Simulation summary

MACE-MPA-0+D3(BJ) (machine-learned potential) predicts that t-ZrO₂ (at a pressure of 2 GPa) has a cell volume per atom of 11.4 Å3/atom. Measurements on ZrO2 (P42/nmc) at ambient pressure find a volume of 11.13 Å³/atom (diffraction).
SevenNet-0 (machine-learned potential) gives YScGa₂O₆ in P2₁/c, monoclinic a cell volume per atom of 12.1 Å3/atom.
PBEsol predicts that ordered Cd₀.₅Zn₀.₅Te in P-4m2, tetragonal has a cell volume per atom of 31.0 Å3/atom.
PW91 gives MnMg₂In in Fm-3m, cubic a cell volume per atom of 19.9 Å3/atom.